boron monophosphide (space group R3̄m) | PBEsol | calculated band gap: 0.66 eV; vs expt.: BP (zinc blende, F-43m): band gap = 2.0 eV
h-boron nitride, +3% (0001) biaxial strain, out-of-plane dimension fixed | GW (G₀W₀@PBEsol) | calculated band gap: 4.72 eV; vs expt.: unstrained BN (hexagonal, P63/mmc): band gap = 5.97 eV (bulk)
silicon(IV) oxide (space group Fddd) | r2SCAN | calculated band gap: 6.23 eV; vs expt.: SiO2 (quartz, P3121): band gap = 9.0 eV (approximate)
In2SbBr (space group P-6m2) | PBEsol+D3(BJ) | calculated band gap: 0.00 eV
Pt₂InP (space group Pmn2₁), +2% [001] uniaxial strain | PBEsol | calculated band gap: 0.00 eV
zinc silicon nitride (space group P3m1) | rSCAN | calculated band gap: 1.21 eV
Pb₂CGe (space group R3m) | LDA | calculated band gap: 0.00 eV
Na₂NiCoAs₂ (space group P4̄m2), -2.25% isotropic strain within the (110) plane | WC | calculated band gap: 0.00 eV
marcasite-type RuAs2 (space group Pnnm) | PBE | calculated band gap: 0.45 eV; vs expt.: band gap = 0.69 eV (powder, temperature-dependent resistivity)
Fe₆PtAu (space group P4/mmm) | AM05 | calculated band gap: 0.00 eV
CaMgFeH6 (space group F-43m), -0.75% biaxial strain in the (110) plane | GW (G₀W₀@PBE) | calculated band gap: 2.64 eV
Zn₃SSeTe (space group P3m1), +0.75% isotropic strain within the (0001) plane | HSE06@PBE | calculated band gap: 1.12 eV
BaCaRe₂H₁₈ (space group P3̄m1), uniaxially strained by +3.6% along [0001], zero transverse strain | PBE | calculated band gap: 3.61 eV
Sc₂TaNbN₄ (space group P6̄m2) | PBE | calculated band gap: 0.00 eV
T-phase silver metaniobate, +2% isotropic strain within the (001) plane | PBE | calculated band gap: 0.96 eV; vs expt.: unstrained AgNbO3 (perovskite): band gap = 2.7 eV (approximate value)
PbCdBr₄, sheet | PBEsol | calculated band gap: 2.95 eV
HfZrS₂Se₂, sheet, ε_biax = +2% in plane | WC | calculated band gap: 0.73 eV
2H-tungsten(IV) selenide, -2.4% isotropic strain within the (0001) plane | GW (G₀W₀@PBE) | calculated band gap: 1.28 eV; vs expt.: unstrained WSe2 (2H, P63/mmc): band gap = 1.2 eV
Ta₂S₅ (space group I4/mmm) | revPBE | calculated band gap: 0.00 eV
In2AlP2As (space group Imm2), -3% uniaxial strain along [010] | GW (G₀W₀@PBE) | calculated band gap: 1.65 eV
BST 50/50 (space group P4/mmm), ordered P4/mmm structure with 33% unlike-atom pairs | HSE06 | calculated band gap: 3.18 eV; vs expt.: Ba0.5Sr0.5TiO3 (alloy, Pm-3m): optical gap = 3.96 eV (film)
ordered Hf₀.₅Zr₀.₅N (space group P4/nmm), -2.4% isotropic strain within the (110) plane | PBEsol | calculated band gap: 0.00 eV
TiPtSi (space group F-43m) | GW (G₀W₀@PBE) | calculated band gap: 1.29 eV
CsMo₂Se₆ (space group Fd3̄m) | PBE | calculated band gap: 0.00 eV
Fe5Co4Pd (space group P4/mmm), +1% biaxial strain in the (001) plane, other dimensions held | LDA | calculated band gap: 0.00 eV
KTcO4 (space group I41/a), at 3 GPa | mBJ | calculated band gap: 3.93 eV
InAlO₃ (space group Pm3̄m), under 6 GPa pressure | PBE+D3(BJ) | calculated band gap: 0.00 eV
ZrMoSe₄ (space group P6̄m2), cell parameters taken from ZrMoS₄ | r2SCAN+rVV10 | calculated band gap: 0.00 eV
IrPtCu (space group P3m1) | r2SCAN | calculated band gap: 0.00 eV
HfPtSe4, sheet | PBEsol | calculated band gap: 0.16 eV
ordered Ga₀.₅Al₀.₅As (space group Pmn2₁) | HSE06@PBE | calculated band gap: 1.96 eV
Pb₂ZrSnO₆ (space group Fm3̄m), cell parameters taken from Ba₂ZrSnO₆ | r2SCAN | calculated band gap: 2.90 eV